compound  symmetry  case  functional  remark  result  measured
ordered In0.25Ga0.75As0.25P0.25Sb0.5  Cm  -  SevenNet-0 (machine-learned potential)  -  incompressibility 45 GPa  -
CuBiTeSe(010) surface  Pmc2_1  film thickness 4.4 Å  PBE+D3  doubtful: it includes the strain energy of another functional's geometry  surface energy γ 0.32 J m⁻²  -
In3Ga2AlP6  Pm  -  revTPSS  doubtful: it includes the strain energy of another functional's geometry  E_f -0.28 eV atom⁻¹  -
TiNbO4  P-421m  -  DFT (PBE)  -  total magnetic moment per atom 0.09 μ_B/atom  -
ordered Hg0.75Zn0.25Se0.5Te0.5(010) surface  Cm  film thickness 8.7 Å  r2SCAN+rVV10  -  VBM depth below vacuum 5.35 eV  -
ordered BiSb3Se2.5S0.5Te3  Pm  -  r2SCAN+D4  -  CBM effective mass 0.15 m_e  -
BiSbTe3  -  2D sheet, biaxially strained in-plane by +3%  DFT (PBEsol)  -  VBM depth below vacuum 5.26 eV  -
α-cristobalite SiO2(100) surface  P4_12_12  film thickness 7.6 Å  hybrid DFT (HSE06)  -  computed smallest valence-to-conduction band gap at the same k-point 7.383 eV  bulk SiO2 (P42/mnm): optical gap 8.75 eV (single crystal, 290 K, optical absorption threshold)
ZrSeTe  P3m1  2D sheet, thickness 1 layer  vdW-DF-C09  -  cleavage energy 0.44 J m⁻²  -
vacancy-ordered double perovskite Rb2TiCl6(111) surface  -  film thickness 5.7 Å  PET-OMat-S (machine-learned potential)  -  surface energy γ 0.05 J m⁻²  -
ordered In0.5Al0.5N  R3m  neutral V_Al, vs. pure elements, 28 atoms/cell  PBE+D4  doubtful: it includes the strain energy of another functional's geometry  ΔEf 8.49 eV  -
MgZn2O3  P3m1  neutral V_Zn (site 2 of 2), +0.75% equibiaxial strain in (0001) ∥ cubic {111}, supercell size: 24 atoms  WC  -  net μ_spin per cell 1.996 μB; maximum spin magnetic moment on a single atom 0.268 μB  -